According to r²SCAN, Nb5HfN6 in Cmmm has an energy of formation of -1.3 eV per atom.
At the MACE-MPA-0 (machine-learned potential) level, TaLi2AsO6 in P4/m (remark: without LO-TO splitting) shows a top optical phonon of 828 cm⁻¹.
At the PBE level, Fe2CoNi in P4/mmm (+0.5% biaxial strain in the (001) plane) (remark: doubtful) shows a lattice constant c of 5.478 Å.
At the PBEsol level, NbTi7N8 in C2/m (uniaxial [100] strain of +1%) shows a density of states within about 0.4 eV of the Fermi level of 0.418 states/eV per atom, an energy relative to the unstrained cell of 1.185 meV/atom and a uniaxial stress, positive in tension of 4.038 GPa.
According to PBE, hcp In has a volume of 28 Å³ per atom. As measured, In (I4/mmm) has a volume of 26.14 Å³/atom (diffraction).
At the LDA level, TeMoSe6 in Pmm2 (remark: doubtful: it includes the strain energy of another functional's geometry) shows an energy of formation of 0.3 eV per atom.
According to PBE, TiIrO3 in R3c has a calculated band gap of 0.0 eV.
According to r²SCAN, hexagonal diamond Si in P63/mmc (biaxial ε∥ = -0.75%, (0001) plane) has a volume of 20 Å³ per atom. Experiment gives unstrained Si (Fd-3m) a volume of 20.02 Å³/atom (diffraction).